At the PET-MAD-S 1.6 (machine-learned potential) level, C3 Hf2 Zr2 (space group R3m) shows a B_0 of 134 GPa. At the PBEsol level, neutral interstitial Cu in Hf4 Se9 Te1 Zr1 (space group P3m1) (45-atom cell, from the pure elements) (remark: doubtful: it includes the strain energy of another functional's geometry) shows a formation energy of 0.6 eV. According to PET-OMAD-S (machine-learned potential), β-TaNO(010) (space group P2_1/c) (10.1 Å film) has a surface energy γ of 3.2 J/m^2. According to PET-OMat-S (machine-learned potential), a neutral Hf vacancy in HfGeO4 (space group I41/a) (24-atom cell, from the pure elements) has a formation energy of 16.7 eV. At the LDA level, As2 Pd1 (space group Pa-3) shows a calculated electronic band gap of 0.0 eV. At the PBE level, a neutral N vacancy defect (next to 6 W) in C1 N2 Nb1 W2 (space group P3m1) (24-atom cell) shows a density of states N(E) averaged over approximately E_F ± 0.4 eV of 0.347 states/eV per atom. At the LDA level, C11b TaNi2 shows a density of states N(E) averaged over approximately E_F ± 0.4 eV of 0.490 states/eV per atom. According to PW91, Ag1 Li2 P1(0001) (space group P6_3/mmc) (7.7 Å film) has a surface energy γ of 0.4 J/m^2. At the PBEsol level, Ga at the Cu position in Cu1 S4 Ti2 (space group I4_1/amd) (1 in 4) shows a density of states N(E) averaged over approximately E_F ± 0.4 eV of 0.541 states/eV per atom. At the PBEsol level, Al2 Ga1 In1 N4 (space group Pm) shows a cell volume per atom of 12 Å³ per atom. According to LDA, Hf substituting for In in InGaPSb (space group Pmm2) (25% Hf) has a calculated ε(lowest unoccupied) − ε(highest occupied) of 0.000 eV. According to r2SCAN, a neutral C vacancy defect (next to 4 Nb and 2 Ti) in C2 Nb1 Ti1 (space group P4/mmm) (32-atom cell) has a density of states N(E) averaged over approximately E_F ± 0.4 eV of 0.279 states/eV per atom. According to PBEsol, Ag substituting for Pb in rock-salt PbTe (space group Fm-3m) (1 in 16) has a lattice parameter along the a axis of 6.397 Å, a mean distance between the dopant and its 6 nearest neighbours of 3.071 Å and a volume change per atom of -2.244 %. At the MACE-MPA-0 (machine-learned potential) level, neutral interstitial Se in F2 Se1 Zr1 (space group P4/mmm) (32-atom cell, from the pure elements) shows a formation energy of 0.3 eV. At the PBEsol level, Pb substituting for Mg in MgGa3 (space group P63/mmc) (1 in 6) (remark: doubtful) shows a substitutional energy of 0.9 eV. According to PBEsol, a freestanding sheet of Hf4 S1 Se11 Zr2 has an average nearest-neighbour interatomic distance of 2.625 Å, a thickness between the outermost atoms of 3.176 Å, a lattice parameter along the a axis of 7.438 Å, a lattice parameter b of 9.800 Å, an average distance between S and its 3 nearest neighbours of 2.522 Å and an average distance between Se and its 3 nearest neighbours of 2.663 Å. According to RPBE, the (100) surface of rutile VO2 (space group P42/mnm) (6.8 Å film) has a density of states N(E) averaged over approximately E_F ± 0.2 eV of 0.379 states/eV per atom, a DOS spin polarization near E_F of 98.76 % and a maximum spin magnetic moment on a single atom of 1.476 μB. At the PBE level, ferroelectric LiTaO3(11-20) (space group R3c) (10.3 Å film) shows an ionisation energy of 6.8 eV. At the rSCAN level, monoclinic GaAlO3(100) (17.5 Å film) shows a calculated minimum direct band gap of 3.902 eV. In experiments on GaAlO3 (alloy, R-3c), the band gap is 6.45 eV (film, XPS energy-loss onset). According to PBEsol, Al3 Ga4 In1 O12 (space group R3) (remark: doubtful) has a harmonic average of the effective mass of holes over crystal directions of 2.977 m₀. At the PBEsol level, the (010) surface of PtNiSi2 (space group Pmc21) (17.3 Å film) shows a surface energy γ of 2.3 J/m^2. At the PBEsol level, the (11-20) surface of NbP (space group P-6m2) (6.6 Å film) shows an average nearest-neighbour interatomic distance of 2.462 Å, a film thickness t from the outermost nuclear positions of 4.921 Å and a min. internuclear distance of 2.434 Å. At the PBEsol level, Cd2HfSnO6 (space group Cm) shows a ΔE_f of -1.9 eV per atom. According to PBEsol, Au1 Cu1 In1 Li1 (space group F-43m) has a density of states N(E) averaged over approximately E_F ± 0.4 eV of 0.274 states/eV per atom.